DFT results

1. RuZrGe (Ima2): r2SCAN formation energy from the elements -0.9 eV per atom
2. Sn5Sb2Te6Se2 (P-3m1), gap: HSE06, wavelength: 589, thickness: 500: r2SCAN+rVV10 with independent particles and HSE06's gap ε∞ (IPA) 43.94
3. K2TlCl3 (Immm): HSE06 computed E_gap 4.8 eV
4. Ga3Ni5Ba (Cmcm): r2SCAN formation energy from the elements -0.3 eV per atom
5. Al2Co15Ce2 (R-3m): r2SCAN D_calc 8.19 g cm⁻³, E_hull (compound itself excluded from the hull) 44 meV atom⁻¹, cohesion energy 4.64 eV per atom, density of states at the Fermi energy 0.74 per eV per atom
6. IrS2 (Pa-3): r2SCAN (remark: the magnetic order is undecided) magnetic moment 0.2 μB per atom
7. In2Mg2O5 (Cmcm): r2SCAN formation energy from the elements -2.3 eV per atom
8. Tl2BiF5 (C2/c): PBE formation energy from the elements -2.1 eV per atom
9. LaVO3 (Pnma): r2SCAN+U formation energy from the elements -3.3 eV per atom
10. Ag2PS3 (P-1): r2SCAN+D4 mean atomic volume 22 Å^3/atom; vs measured: Ag2PS3 (P212121): volume 20.21 Å³/atom (diffraction)
11. CaTlBr3 (Cmcm): r2SCAN+rVV10 D_calc 5.07 g cm⁻³, E_hull (compound itself excluded from the hull) -22 meV atom⁻¹, cohesion energy 3.59 eV per atom
12. InCsI3 (Pm-3m): r2SCAN+rVV10 formation energy from the elements -1.1 eV per atom